r²SCAN predicts that AuBaO2 (C2/m) has a calculated E_gap of 1.58 eV. HSE06 gives AgF6Pb (P-1) a calculated E_gap of 2.78 eV. r²SCAN predicts that BiCrO6Te (P-31c) has a calculated E_gap of 2.20 eV. r²SCAN predicts that AlTaO4 (C2/m) has a calculated E_gap of 4.67 eV. HSE06 predicts that Cs2TlYBr6 (Fm-3m) has a calculated E_gap of 4.40 eV. GW (G0W0@r²SCAN) predicts that Au2CdS3SeSi (Cm) has a calculated E_gap of 1.77 eV. HSE06 gives BiMgO3 (R3) a calculated E_gap of 1.98 eV. r²SCAN predicts that alpha-C2S (P-3m1) has a calculated E_gap of 3.98 eV. HSE06 predicts that CoFe4O8Zn (R3m) has a calculated E_gap of 2.08 eV. As measured, CoFe4O8Zn (alloy, Fd-3m) has a band gap of 1.31 eV (diffuse reflectance). GW (G0W0@r²SCAN) gives ordered Mg0.8Cd0.2Se (R3m) a calculated E_gap of 3.21 eV. HSE06 predicts that ordered PbTe0.5Se0.5 (R-3m) has a calculated E_gap of 0.94 eV. When PbTe0.5Se0.5 (alloy, Fm-3m) is measured, the band gap is 0.3 eV (300 K, optical gap). r²SCAN+rVV10 predicts that InAsS (Pnma) has a calculated E_gap of 1.23 eV.